DFT results

We ran DFT-r2SCAN on Ti₈O₁₅ [Cmm2] and found that its modulus of elasticity in shear is 48 GPa and its E is 132 GPa.
We ran RPA, on RPBE's structures on the (101̄1) LaPtP surface [P6̄m2] (sites: 1) and found that its RPA adsorption energy of H is -0.75 eV.
We ran DFT-PBEsol on MgAs2O6 [P-31m] and found that its V/N is 10 Å³ per atom.
When the P_{S} defect in ZnBe₂SeS₂ [Cmc2₁] is calculated with the study of a defect (r2SCAN+rVV10, along one configuration coordinate), the room-temperature spectral width of the acceptor emission is 0.39 eV and the Huang–Rhys parameter S of the defect center is 8.1.
We ran DFT-r2SCAN on the (211) HfFeCo surface [Imma] and found that its surface formation energy is 2.5 J/m2.
We ran r2SCAN+rVV10 on Zn₅In₄As₄Te₅ [Imm2] and found that its net spin moment is 0.0 Bohr magnetons per atom.
When Li₂PdS [F4̄3m] is calculated with DFT-r2SCAN, the net spin moment is 0.0 Bohr magnetons per atom.
When the (101̄) facet of Y₄GaO₆(AsO₄) [Cc] is calculated with DFT-r2SCAN, the surface formation energy is 1.2 J/m2.
Measurements on LiI (Fm-3m) find a volume of 27.00 Å³/atom (diffraction). We ran r2SCAN+rVV10 on rock-salt lithium iodide and found that its V/N is 27 Å³ per atom.
We ran DFT-r2SCAN on BiAlO₄ [I4₁md] and found that its density is 7.38 g/cc, its formation energy with respect to competing phases is 97 meV/atom and its cohesive energy is 4.72 eV per atom.
When ordered Hg₀.₂₅Zn₀.₇₅Te [I4̄2m] is calculated with HSE06 with spin-orbit coupling, the HSE06 direct–fundamental gap difference including SOC is 0.00 eV and the SOC-induced band gap narrowing (HSE06) is 0.31 eV.
When MnGeO3 (Pbca) is measured, the density is 4.777 g/cm³ (orthopyroxene (enstatite type), X-ray lattice constants). We ran r2SCAN+U on orthopyroxene-type manganese metagermanate and found that its density is 4.75 g/cc and its formation energy with respect to competing phases is -7 meV/atom.
We ran r2SCAN+rVV10 on RbRh2Sb2 [I4/mmm] and found that its net spin moment is 0.0 Bohr magnetons per atom.
When GaSb0.75As0.25 (alloy, F-43m) is measured, the band gap is 0.68 eV (polycrystal, 300 K, optical). When ordered GaSb₀.₇₅As₀.₂₅ [Pmn2₁] is calculated with r2SCAN+rVV10, the calculated electronic band gap is 0.5 eV.
When the (100) La₂Tm₃Ru₂ surface [C2/c] (another cut of the same face) is calculated with DFT-r2SCAN, the surface formation energy is 1.0 J/m2.
We ran DFT-r2SCAN on NaBaLaWO₆ [Pnnn] and found that its heat of formation is -2.9 eV per atom.